{"compound": "MnNiF4", "space_group": "#65", "method": "GGA-PBEsol", "remark": "not the ground state", "volume [Å³ per atom]": 12}
{"compound": "Ru5Ir", "space_group": "#187", "system": "+0.8% uniaxial strain parallel to [1-100]", "method": "DFT-LDA", "volume [Å³ per atom]": 13}
{"compound": "ScAlSi2O7", "space_group": "#5", "system": "(100) biaxial strain, ε = +1.5%", "method": "GGA-PBE", "volume [Å³ per atom]": 11}
{"compound": "ordered RbTa0.5Nb0.5O3", "space_group": "#123", "method": "optB88-vdW", "volume [Å³ per atom]": 13}
{"compound": "CoRhAs", "space_group": "#189", "experiment": "CoRhAs (Pnma): volume 12.99 Å³/atom (diffraction)", "method": "GGA-PBEsol", "volume [Å³ per atom]": 13}
{"compound": "Mg2Zn3O5", "space_group": "R3m", "system": "-2% uniaxial strain along [0001]", "method": "PBEsol+D3", "volume [Å³ per atom]": 12}
{"compound": "wurtzite AlP", "space_group": "P63mc", "system": "at 8 GPa", "method": "DFT-LDA", "volume [Å³ per atom]": 19}
{"compound": "ScTaInC", "space_group": "#186", "method": "PET-OMAD-S (machine-learned potential)", "volume [Å³ per atom]": 16}
{"compound": "LaYSc2In2N6", "space_group": "#5", "system": "pressure: 2 GPa", "method": "GGA-PBE", "volume [Å³ per atom]": 14}
{"compound": "Zn4S2SeTe", "space_group": "P3m1", "method": "Stillinger-Weber (force field)", "volume [Å³ per atom]": 23}
{"compound": "ScCuMn2S4", "space_group": "#123", "system": "pressure: 2 GPa", "method": "MACE-MPA-0 (machine-learned potential)", "volume [Å³ per atom]": 16}
{"compound": "NiCu5", "space_group": "#12", "method": "GGA-PBEsol", "volume [Å³ per atom]": 11}
{"compound": "Cu2SSe", "space_group": "P-6m2", "method": "GGA-PBE", "volume [Å³ per atom]": 16}
{"compound": "PbGe5C2", "space_group": "#156", "system": "pressure: 1 GPa", "method": "GFN1-xTB (tight binding)", "volume [Å³ per atom]": 19}
{"compound": "RbPb2PBr2", "space_group": "#187", "system": "(0001) biaxial strain, ε = -2%", "method": "RPBE", "volume [Å³ per atom]": 35}
{"compound": "FeCoPtNi", "space_group": "#47", "system": "+1.6% uniaxial strain parallel to [001]", "method": "GGA-PBEsol", "volume [Å³ per atom]": 12}
{"compound": "NaLaNi4Si2", "space_group": "#187", "method": "GGA-PBEsol", "volume [Å³ per atom]": 17}
{"compound": "LaNiBN", "space_group": "P4/nmm", "experiment": "volume 13.29 Å³/atom (diffraction)", "method": "CHGNet 0.3.0 (machine-learned potential)", "volume [Å³ per atom]": 13}
{"compound": "Hf2CN", "space_group": "#12", "method": "DFT-LDA", "volume [Å³ per atom]": 12}
{"compound": "VHfSSe3", "space_group": "#156", "method": "PBE+D3(BJ)", "volume [Å³ per atom]": 21}
{"compound": "PtNiSi", "space_group": "F-43m", "method": "DFT-LDA", "volume [Å³ per atom]": 14}
{"compound": "Al3Ti3C4", "space_group": "#156", "method": "GGA-PBEsol", "volume [Å³ per atom]": 12}
{"compound": "GdC2", "space_group": "#139", "method": "GGA-PBEsol", "remark": "not the ground state", "volume [Å³ per atom]": 14}
{"compound": "InPS2", "space_group": "P-6m2", "method": "SCAN", "volume [Å³ per atom]": 20}
{"compound": "AlGa5P3As3", "space_group": "P3m1", "system": "at 4.5 GPa", "method": "PET-MAD-S 1.6 (machine-learned potential)", "volume [Å³ per atom]": 20}
{"compound": "Li8S3O", "space_group": "#221", "system": "(001) biaxial strain, ε = +0.75%", "method": "PBEsol+D3(BJ)", "volume [Å³ per atom]": 13}
{"compound": "ordered AuI0.5Br0.5", "space_group": "#109", "method": "PBE+D3(BJ)", "volume [Å³ per atom]": 31}
{"compound": "TlIn3SbBi3", "space_group": "Amm2", "system": "+1.5% biaxial strain in the (001) plane", "method": "r²SCAN", "volume [Å³ per atom]": 31}
{"compound": "ZrWTe8", "space_group": "#89", "method": "GGA-PBE", "volume [Å³ per atom]": 31}
{"compound": "cubic TiAl3", "method": "GGA-PBE", "volume [Å³ per atom]": 16}
{"compound": "Co3Au5", "space_group": "P4mm", "method": "EAM (force field)", "volume [Å³ per atom]": 15}
{"compound": "AgCuN", "space_group": "#64", "method": "PET-OMAD-S (machine-learned potential)", "remark": "doubtful: it relaxed to a cell whose proportions differ from the given one's by over 8%", "volume [Å³ per atom]": 12}